Calculated properties

The (11-20) surface of NaBiSe2 (R3m) (4.9 Å film) was studied in DFT (PBE), where its electron affinity equals 3.91 eV. A Sn<sub>Ge</sub> center in orthorhombic PdNiGeSi (Pmm2, orthorhombic) (with 25% tin) was studied in DFT-LDA, where its density of states within about 0.4 eV of the Fermi level equals 0.304 states/eV per atom. Within DFT (PBE), a neutral Cu<sub>i</sub> center in rhombohedral In<sub>3</sub>GaO<sub>6</sub> (R3, rhombohedral) (40-atom simulation cell, with respect to the elemental phases) is found to have a defect formation energy of 2.94 eV. Within DFT (PBE), a neutral Vac<sub>Se</sub> center in a sheet of Ga<sub>2</sub>SeS (36-site supercell) (remark: doubtful) is found to have an electron affinity of 4.55 eV. B3 MgO was studied in rigid-ion Morse (force field), where its volume equals 12.1 Å³ per atom. In the lab, MgO (Fm-3m) shows a volume of 9.35 Å³/atom (300 K, diffraction). Br substituting for Cl in LiCl (P3m1) (1 in 18) was studied in DFT (PBE), where its lattice constant a equals 3.938 Å, its lattice constant c equals 6.302 Å, its mean distance from the doped site to its 4 nearest neighbours equals 2.519 Å and its change in volume per atom equals 1.163 %. The (10-10) face of hexagonal Mg<sub>4</sub>PBr<sub>5</sub> (P-62m, hexagonal) (thickness t = 13.6 Å) was studied in DFT (PBE), where its surface energy equals 0.08 J/m². A neutral Sn<sub>Se</sub> center (site 4 of 4) in monoclinic Pb<sub>4</sub>SnSe<sub>4</sub>Te (Cm, monoclinic) (30-atom simulation cell, with respect to the elemental phases) was studied in DFT (PBEsol), where its defect formation energy equals 2.12 eV.